Simulation summary

PBE+D3(BJ) gives NbSnS3Se (space group No. 156) (on the lattice of VSnS3Se) a mean nearest-neighbour (NN) spacing of 2.538 Å and a mean bond length between the Nb site and its 6 nearest neighbours of 2.502 Å.

DFT (PBE) predicts that Sc3Al2N5 (space group No. 166) (-3% biaxial strain in the (0001) plane) has a mean atomic volume of 9.8 Å³/atom.

DFT (PBEsol) predicts that smithsonite (ZnCO3) (space group R-3c) (+0.8% biaxial strain in the (0001) plane) has an εs of 10.7. When unstrained ZnCO3 (R-3c) is measured, the static permittivity is 9.58 (powder, coaxial line at 900 MHz).

GFN1-xTB (tight binding) gives WZ AlAs (on the lattice of GaAs) a G_VRH of 25.51 GPa, an aggregate Young's modulus Y (VRH) of 60.84 GPa, an elastic modulus C11 of 69.56 GPa, an elastic modulus C12 of 18.12 GPa, an elastic modulus C13 of 8.81 GPa and an elastic modulus C33 of 86.42 GPa. Measurements on unstrained AlAs (F-43m) find a shear modulus of 42.4 GPa and a Young's modulus of 116 GPa.

LAK gives Nb3MoRu4 (space group No. 47) (at 5 GPa) a N(E) within ~0.2 eV of EF of 1.014 states/eV per atom.

DFT (PBEsol) gives Zn2InSc3O8 (space group No. 166) a calculated energy band gap of 2.93 eV.

PET-OMAD-S (machine-learned potential) predicts that YIn2N3 (space group No. 71) has a G_VRH of 90.32 GPa, an aggregate Young's modulus Y (VRH) of 228.5 GPa, a Poisson's ratio from the Hill-averaged bulk and shear moduli of 0.265, a speed of sound (longitudinal, polycrystalline) of 6.106 km s⁻¹, a S-wave velocity of the polycrystalline material of 3.452 km s⁻¹ and a Debye temperature from elastic wave velocities of 484.1 K.

DFT (PBEsol) gives TaVO5 (space group Cm) (+3% uniaxial strain along [100]) a d_max from Ta to its first coordination shell of 2.166 Å and an average transverse strain of -1.049 %.

SCAN predicts that CoCu (space group No. 221) (on the lattice of CoPd) has a total magnetic moment per atom of 1.04 μB per atom.

PET-OMat-S (machine-learned potential) predicts that WMoGe2Si2 (space group No. 8) (+2% biaxial strain in the (001) plane, other dimensions held) has a strain energy per atom of 16.09 meV atom⁻¹ and a mean in-plane stress σ∥ (positive = tensile) of 8.420 GPa.

DFT (PBE) gives HfZrNb2Si8 (space group No. 44) a N(E) within ~0.4 eV of EF of 0.406 states/eV per atom.

PET-MAD-S 1.6 (machine-learned potential) gives Ga2AlAs2Bi (space group I-4m2) (on the lattice of Ga2AlAs2Sb) an elastic modulus C44 of 50.04 GPa, a Poisson's ratio from the Hill-averaged bulk and shear moduli of 0.268, a speed of sound (longitudinal, polycrystalline) of 4.436 km s⁻¹, a S-wave velocity of the polycrystalline material of 2.497 km s⁻¹ and a Debye temperature from elastic wave velocities of 283.6 K.